formula & space group & theory & result & experimental value \\
\hline
LiIn(IO3)4 & P-1 & r2SCAN + SOC & r2SCAN gap with the coupling 3.71 eV & band gap 4.27 eV (optical diffuse reflectance) \\
MgSiO$_{3}$ & Pna2$_{1}$ & DFT-r2SCAN & electron effective mass 0.44 m_e & - \\
Rb2BeSiO4 & Fddd & DFT-r2SCAN & electron mass (along b) 0.42 m_e; electron mass (along a) 0.47 m_e; electron mass (along c) 0.47 m_e & - \\
NiWO(PO$_{4}$)$_{2}$ & Pnma & r2SCAN+U & sizes of spin moments (with spin-orbit coupling, Ni) 1.71 μB; net spin moment (with spin-orbit coupling) 2.00 μB per formula unit & - \\